With PBEsol, we obtain for TlInS₂ [I222] a calculated electronic band gap of 0.20 eV. As measured, TlInS2 (C2/c) has a band gap of 2.2 eV (indirect). With HSE06@PBE, we obtain for an isolated sheet of GeSiO₃ [R3̄] (1-layer-thick film) a calculated electronic band gap of 5.50 eV. Calculations on ordered Al₀.₇₅In₀.₂₅N [P4̄3m] with PBEsol yield a calculated electronic band gap of 2.46 eV. With r²SCAN, we obtain for ordered Cd₀.₇₅Hg₀.₂₅S [Pm] a calculated electronic band gap of 1.01 eV. Calculations on B1 PbSe with HSE06 yield a calculated electronic band gap of 0.85 eV. Measurements on PbSe (Fm-3m) find a band gap of 0.28 eV (cubic, 298 K). With PBE+D3(BJ), we obtain for BiInSe3 [P21/m] a calculated electronic band gap of 0.38 eV. Experiment gives BiInSe3 (alloy, R-3m) a band gap of 0.85 eV (film, optical). Calculations on the (11-20) surface of Pb2SSe [R-3m] (6.4 Å film) with LDA (remark: doubtful: the cell's symmetry or starting geometry may have kept it from a lower structure) yield a calculated electronic band gap of 0.00 eV. As measured, bulk PbS0.5Se0.5 (alloy, Fm-3m) has a band gap of 0.33 eV (300 K). Calculations on an isolated sheet of ordered W₀.₅Mo₀.₅Se₂ [Pmmn] (1-layer-thick film) with PBE0@PBE yield a calculated electronic band gap of 2.70 eV. In the lab, W0.5Mo0.5Se2 (monolayer, P63/mmc) shows an optical gap of 1.57 eV (monolayer, 300 K, photoluminescence). With HSE06@PBE, we obtain for HfZr₂GeO₈ [Pmmm] a calculated electronic band gap of 3.20 eV. With PW91, we obtain for rorisite (CaFCl) [P4/nmm] a calculated electronic band gap of 5.65 eV. Calculations on CoCuFe₄O₈ [F4̄3m] with PBEsol yield a calculated electronic band gap of 0.00 eV. With PBEsol, we obtain for the (112̄0) face of Ag₂GaSn [P6̄m2] (4.8 Å slab) a calculated electronic band gap of 0.00 eV. Calculations on ordered MoS₁.₅Se₀.₅ [Pm] with HSE06@PBE yield a calculated electronic band gap of 1.34 eV. As measured, MoS1.5Se0.5 (alloy, P63/mmc) has an optical gap of 1.79 eV (1 layer, photoluminescence). With GW (G0W0@PBEsol), we obtain for ordered Ga₀.₇₅Al₀.₂₅N [Pm] a calculated electronic band gap of 3.42 eV. When Ga0.75Al0.25N (alloy, P63mc) is measured, the band gap is 3.95 eV (film, 106 nm, 300 K, spectroscopic ellipsometry). With HSE06@PBE, we obtain for Ga2HfMoO8 [Cm] a calculated electronic band gap of 3.45 eV. With LDA, we obtain for an isolated sheet of ordered In₀.₅Ga₀.₅Se [P3m1] (1-layer-thick film) a calculated electronic band gap of 1.45 eV. With PBE+U, we obtain for Ba₃Zr₂SnO₉ [Cmmm] a calculated electronic band gap of 3.13 eV. Calculations on FeBC [P6₃mc] with LDA yield a calculated electronic band gap of 0.00 eV. With PBE+D3(BJ), we obtain for Ti₃F₆Br₄Cl₂ [C2/m] a calculated electronic band gap of 0.72 eV. With GLLB-SC, we obtain for the (112̄0) face of ordered Mg₀.₅Hg₀.₅Se [P3m1] (4.3 Å slab) a calculated electronic band gap of 3.89 eV. Calculations on the (112̄0) face of GaBP₂ [R3m] (7.0 Å slab) with HSE06@PBE yield a calculated electronic band gap of 1.45 eV. Calculations on the (110) face of PrScAgZn [P4mm] (4.7 Å slab) with PBEsol yield a calculated electronic band gap of 0.00 eV. Calculations on HfZrTi2O8 [P2] with LDA yield a calculated electronic band gap of 2.76 eV. Calculations on the (110) surface of zinc-blende SnC [F-43m] (7.1 Å film, hydrogen-capped) with HSE06@PBE yield a calculated electronic band gap of 2.91 eV.